First-principles data

ZrN (space group P6<sub>3</sub>/mmc, hexagonal), input structure in space group P63/mmc | GGA-PBE | atomic volume: 12.3 Å³ per atom [measured: ZrN (Fm-3m): volume 11.99 Å³/atom (diffraction)]
Al<sub>2</sub>InAs<sub>3</sub> (space group P3m1, trigonal) | mBJ | calculated E<sub>g</sub>^dir: 1.805 eV
o-HfO<sub>2</sub> (space group Pca2<sub>1</sub>, orthorhombic) | PBE+D3(BJ) | calculated E<sub>g</sub>^dir: 4.607 eV [measured: HfO2 (phase not stated): smallest direct gap 5.9 eV]
Al<sub>3</sub>Ta<sub>2</sub>C<sub>4</sub> (space group P6<sub>3</sub>/mmc, hexagonal), 2.5 GPa | r²SCAN | atomic volume: 11.0 Å³ per atom